Computed values

When the Nb-Co-Cu compound NbCoCu [Imma] (+2.4% uniaxial strain along [001]) is calculated with GGA-PBEsol, the average DOS within approximately ±0.2 eV of the Fermi level is 1.290 states/eV per atom, the spin polarisation near the Fermi level is 1.73 %, the max. atomic spin moment m_s is 0.063 Bohr magnetons, the strain energy per atom is 4.173 meV/atom and the σ_uniaxial (tensile > 0) is 4.486 GPa.
We ran GGA-PBE on InGa5P3As3 [P3m1] (at 1.5 GPa) and found that its directionally averaged hole effective mass (harmonic mean) is 0.121 m_e.
We ran r²SCAN0 on ordered Hg0.5Zn0.5Te [P-4m2] and found that its calculated minimum vertical band gap is 1.836 eV.
When CaZn2P2 [P-3m1] (on the lattice of CaZn2As2) is calculated with GGA-PBE (remark: without LO-TO splitting), the maximum zone-center phonon frequency (no LO-TO splitting) is 272 cm^-1.
When lithium gallium ditelluride [R3m] is calculated with GGA-PBE (remark: doubtful), the G_VRH is 8.48 GPa, the E_VRH is 22.81 GPa, the c11 is 42.45 GPa, the c12 is 28.37 GPa, the c13 is 12.31 GPa and the c33 is 34.57 GPa.
We ran LDA on tetragonal SiS2 [I-42d] (+0.75% biaxial strain in the (001) plane) and found that its volume per atom is 20.9 Å3/atom. Experimentally, unstrained SiS2 (I-42d) has a volume of 21.34 Å³/atom (diffraction).
We ran GFN1-xTB (tight binding) on ordered Ga1.5Al0.5O3 [Cm] (-0.8% biaxial strain in the (001) plane) and found that its strain energy per atom is 1.098 meV/atom and its direction-averaged in-plane stress σ_ip (positive for tension) is -2.011 GPa.
When TaMoSe3Te [P3m1] is calculated with PBE+D3(BJ), the crystal density is 8.214 g cm⁻³, the average nearest-neighbor distance is 2.597 Å, the cell parameter a is 3.401 Å, the c is 12.94 Å and the Ta-site bond length averaged over the 6 nearest neighbours is 2.674 Å.
When CsScBr3 (cesium scandium bromide) [P63/mmc] is calculated with SevenNet-l3i5 (machine-learned potential), the volume per atom is 34.7 Å3/atom.
We ran MACE-MPA-0 (machine-learned potential) on the Mn-Fe-Co-Ni compound MnFeCo2Ni4 [Pmm2] (+2.4% uniaxial strain along [001]) and found that its strain energy per atom is 3.548 meV/atom and its σ_uniaxial (tensile > 0) is 4.302 GPa.
We ran WC on NbMoO5 (niobium molybdenum oxide) [I4mm] (remark: doubtful: it includes the strain energy of another functional's geometry) and found that its formation energy is -2.18 eV/atom.
When Rb4HCl3 [P4/mmm] (-1.5% biaxial strain in the (100) plane) is calculated with GGA-PBEsol (remark: without LO-TO splitting), the maximum zone-center phonon frequency (no LO-TO splitting) is 569 cm^-1.